r2SCAN meta-GGA gives Zn17MnZr (R3m, #160) a Zn–Zn nearest-neighbor distance of 2.45 Å, a shortest Mn–Zn distance of 2.80 Å and a shortest Zr–Zn distance of 3.03 Å. r2SCAN meta-GGA gives Cr5Ti (Cmmm, #65) a density of electronic states at εF of 0.51 per eV per atom. r2SCAN meta-GGA predicts that HfO2 (hafnium oxide) (Pbca, #61) has a bulk modulus of 225 GPa. In the lab, HfO2 (Pbca) shows a bulk modulus of 220 GPa (at room temperature, by x-ray diffraction under pressure). r2SCAN+rVV10 predicts that PrHBrCl (R3m, #160) has an electron effective mass of 1.50 mₑ. r2SCAN+rVV10 predicts that CsNa2BiCl6 (R3) has a formation energy of -1.83 eV atom⁻¹. HSE06 hybrid DFT predicts that ScIBr2 (C2/m, #12) has a calculated direct band gap of 3.75 eV, a calculated band gap including spin-orbit coupling of 3.24 eV and a calculated Eg^dir (with SOC) of 3.57 eV. r2SCAN meta-GGA predicts that In4AgTi2 (I4/mmm, #139) has a shortest Ag–In distance of 2.93 Å and a shortest Ti–In distance of 2.93 Å. r2SCAN+rVV10 gives C14H18BrNOS (P21, #4) an effective mass of holes in the b direction of 2.9 mₑ. r2SCAN meta-GGA gives AgCoLa3 (C2/m, #12) a La 5d PDOS per atom integrated over occupied states of 2.3, a barycentre of the filled part of the La 5d band referenced to the Fermi energy of -1.52 eV, a La 4f PDOS per atom integrated over occupied states of 0.2, a barycentre of the filled part of the La 4f band referenced to the Fermi energy of -1.30 eV, a Co 3d PDOS per atom integrated over occupied states of 7.9 and a barycentre of the filled part of the Co 3d band referenced to the Fermi energy of -1.71 eV. r2SCAN meta-GGA predicts that Ni4Pt15Cu (P4/mmm) has a density of states at the Fermi level with spin-orbit coupling of 1.21 per eV per atom and a cohesion energy calculated with SO coupling of 5.05 eV atom⁻¹. r2SCAN meta-GGA gives ZnIrTeO6 (P-31c) a me* (∥ ab) of 2.8 mₑ. r2SCAN+rVV10 gives PtI4O12 (P-1, #2) an in-plane conduction-band effective mass of 2.1 mₑ, an electron DOS effective mass of 2.4 mₑ, a NC (300 K) of 9.2e+19 cm^-3, a CB1–CB2 separation of 0.51 eV, an effective hole mass of 6.3 mₑ and an intralayer hole effective mass of 6.5 mₑ. r2SCAN+rVV10 gives K5AgP2 (P63/mmc) a principal component of the electric field gradient at the silver site of -25.4 ×10²¹ V/m², a η of the EFG at Ag of 0.00, a principal component of the electric field gradient at the phosphorus site of 2.05 ×10²¹ V/m² and a η of the EFG at P of 0.00. r2SCAN meta-GGA gives Pt6Ge2Si (P-62m, #189) a reflectance at 450 nm of 54 %, a reflectance at 550 nm of 60 %, a reflectance at 633 nm of 56 % and a reflectance at 650 nm of 56 %. r2SCAN meta-GGA gives Sc3Y2S6 (C2/m, #12) a real permittivity ε′ at 633 nm of -0.41 and an imaginary permittivity ε″ at 633 nm of 1.9. r2SCAN+U+rVV10 predicts that NiK2Br6 (Fm-3m, #225) has a CIELAB lightness of 42, an a* of -12, a CIE 1976 b* coordinate of -12 and a C* value in CIELAB color space of 17. r2SCAN+rVV10 predicts that La4SnS3 (I4/mmm) has a plasma energy ħω_p of 3.48 eV, an RMS Fermi velocity of 5.71 ×10⁵ m/s, a product of resistivity and mean free path of 23.9 ×10⁻¹⁶ Ω m², a plasma frequency along the direction where it is lowest of 3.23 eV, a maximum Drude plasma frequency of 3.60 eV and an electrical resistivity times electron mean free path (ρ·λ) for transport along the best axis of 22.6 ×10⁻¹⁶ Ω m². r2SCAN+rVV10 predicts that EuCsBrCl2 (P4/mbm, #127) has a shortest Eu–Cl distance of 2.82 Å, a shortest Eu–Br distance of 2.99 Å and a shortest Cs–Cl distance of 3.57 Å. r2SCAN + spin-orbit coupling gives C4H4N4O2Zn (P21/c, #14) a VB spin splitting of 0.00 meV, an α (VB spin splitting) of 0.00 eV Å, a conduction band spin-splitting energy of 0.00 meV and a conduction-band spin-splitting constant α of 0.00 eV Å. r2SCAN meta-GGA predicts that InRh4Mg2Ge (P4/mmm, #123) has a density of electronic states at εF of 0.20 per eV per atom. r2SCAN meta-GGA predicts that Pd2AcF8 (Immm, #71) has a density of electronic states at εF of 0.17 per eV per atom. r2SCAN+rVV10 gives GaSr2SbAs (P21/m, #11) a formation energy of -0.96 eV atom⁻¹. r2SCAN+U predicts that Sr6AlMo3O14 (C2) has a rate of change of the band gap with pressure of -9.7 meV/GPa, a calculated ∂Eg/∂(ln V) of 1.43 eV, a logarithmic volume derivative of the magnetic moment of 0.34 and a bulk modulus of 147 GPa. r2SCAN meta-GGA gives gamma0-lithium magnesium orthosilicate a shortest Si–O distance of 1.63 Å, a shortest Li–O distance of 1.92 Å and a shortest Mg–O distance of 1.94 Å.